With LC-ωPBE, we obtain for monoclinic ditellurium iodide (Te<sub>2</sub>I) (C2/m, monoclinic) a theoretical energy gap of 5.33 eV. As measured, Te2I (phase not stated) has a band gap of 0.69 eV (single crystal, thermal gap from conductivity, electrical conductivity vs temperature). Calculations on cubic ZrTi<sub>3</sub>O (Pm-3m, cubic) with HSE06 yield a theoretical energy gap of 0.00 eV. Calculations on rhombohedral antimony sesquioxide (Sb<sub>2</sub>O<sub>3</sub>) (R-3c, rhombohedral) with LDA yield a theoretical energy gap of 2.03 eV. In experiments on Sb2O3 (Fd-3m), the optical gap is 4.0 eV (roughly, for indirect transitions, at an unstated temperature, by optical measurements). With LDA, we obtain for LiAu2Al (Fm-3m) a theoretical energy gap of 0.00 eV. With HSE06+D3(BJ), we obtain for C10H10Br4 (P21/c) a theoretical energy gap of 3.86 eV. Calculations on MgNb3Ir2NiIn2 (Amm2) (on the lattice of MgZr3Ir2NiIn2) with r2SCAN+rVV10 yield a theoretical energy gap of 0.00 eV. Calculations on tetragonal Pb<sub>2</sub>Pd<sub>2</sub>Sr (P4/nmm, tetragonal) (fixed SrPd<sub>2</sub>Sn<sub>2</sub> cell) with HSE06 yield a theoretical energy gap of 0.00 eV. Calculations on orthorhombic HgYCsSe<sub>3</sub> (Cmcm, orthorhombic) with GW (G0W0 from HSE06) yield a theoretical energy gap of 2.80 eV. In experiments on HgYCsSe3 (Cmcm), the band gap is 2.54 eV (single crystal, (001) face, single-crystal optical absorption). Calculations on orthorhombic BaP<sub>2</sub>O<sub>4</sub>H<sub>4</sub> (Ccce, orthorhombic) with r2SCAN+D4 yield a theoretical energy gap of 5.53 eV. With PBEsol, we obtain for tetragonal AgCaCl<sub>4</sub> (I4/mcm, tetragonal) a theoretical energy gap of 0.00 eV. Calculations on rhombohedral graphite (carbon) (R-3m, rhombohedral) (at a pressure of 2 GPa) with rev-vdW-DF2 yield a theoretical energy gap of 0.00 eV. Measurements on C (diamond II, Fd-3m) at ambient pressure find a band gap of 5.47 eV. With PBEsol+DMFT, we obtain for Cr4InGa (P4/nmm) a theoretical energy gap of 0.00 eV. Calculations on orthorhombic niobium trisulphide (NbS<sub>3</sub>) (Cmcm, orthorhombic) with HSE06+D3(BJ) yield a theoretical energy gap of 0.00 eV. In experiments on NbS3 (type II, P21/m), the band gap is 0.38 eV (Peierls (CDW) gap 2Δ, below the Peierls transition, resistivity). Calculations on RhPtAl2 (Fm-3m) (on the lattice of RhNiAl2) with r2SCAN yield a theoretical energy gap of 0.00 eV. With LDA, we obtain for Ni4SiGe3 (Pm) (+3% biaxial strain in the (010) plane, other dimensions held) a theoretical energy gap of 0.00 eV. Calculations on monoclinic C<sub>3</sub>H<sub>6</sub>O (P2<sub>1</sub>/c, monoclinic) with PBE0-1/3 yield a theoretical energy gap of 7.00 eV. With mBEEF, we obtain for NbIrCo2 (Amm2) (+1% uniaxial strain along [010]) a theoretical energy gap of 0.00 eV. With AM05, we obtain for TaNbTe8 (P422) a theoretical energy gap of 0.00 eV. With MS-PBEl, we obtain for AgRa2ReO6 (Fm-3m) a theoretical energy gap of 1.21 eV. With HSE06, we obtain for tetragonal CaBeO<sub>2</sub> (I-42d, tetragonal) ((001) plane strained biaxially by +0.5%) a theoretical energy gap of 6.66 eV. Calculations on monoclinic ordered Hf<sub>0.5</sub>Zr<sub>0.5</sub>Mo<sub>2</sub>O<sub>8</sub> (C2/m, monoclinic) with PBEsol yield a theoretical energy gap of 2.82 eV. Calculations on monoclinic Pt<sub>6</sub>Ru<sub>2</sub>Cr (C2/m, monoclinic) with r2SCAN+rVV10 (remark: not the ground state; doubtful) yield a theoretical energy gap of 0.00 eV. Calculations on hexagonal AlIrLu (P-62m, hexagonal) (fixed UIrAl cell) with r2SCAN yield a theoretical energy gap of 0.00 eV. With r2SCAN, we obtain for rhombohedral MgSrSSe (R3m, rhombohedral) a theoretical energy gap of 2.93 eV. With HSE06, we obtain for PrCuAl3 (I4mm) a theoretical energy gap of 0.00 eV. With LDA, we obtain for monoclinic ordered Mg<sub>0.5</sub>Zn<sub>0.5</sub>CuO<sub>2</sub> (C2, monoclinic) a theoretical energy gap of 0.00 eV. With HSE06, we obtain for orthorhombic Al<sub>4</sub>Cu<sub>2</sub>Ru (Cmmm, orthorhombic) a theoretical energy gap of 0.00 eV. With HSE06+D3, we obtain for orthorhombic C<sub>2</sub>Cl<sub>4</sub>N<sub>3</sub>P (Cmcm, orthorhombic) a theoretical energy gap of 4.95 eV. Calculations on trigonal NbTa<sub>2</sub>Ge<sub>3</sub>C<sub>6</sub> (P3m1, trigonal) with r2SCAN yield a theoretical energy gap of 0.00 eV. Calculations on rhombohedral Cu<sub>3</sub>Pt<sub>2</sub> (R-3m, rhombohedral) (fixed Co<sub>2</sub>Cu<sub>3</sub> cell) with HSE12s yield a theoretical energy gap of 0.00 eV. Calculations on trigonal ordered Zn<sub>0.5</sub>Hg<sub>0.5</sub>S<sub>0.5</sub>Se<sub>0.5</sub> (P3m1, trigonal) ((10-10) plane strained biaxially by -4.5%) with M11 yield a theoretical energy gap of 5.53 eV. With WC, we obtain for tetragonal PbHfMg<sub>2</sub> (P4/mmm, tetragonal) ([100], [001] shear strain component = +4.5%) a theoretical energy gap of 0.00 eV.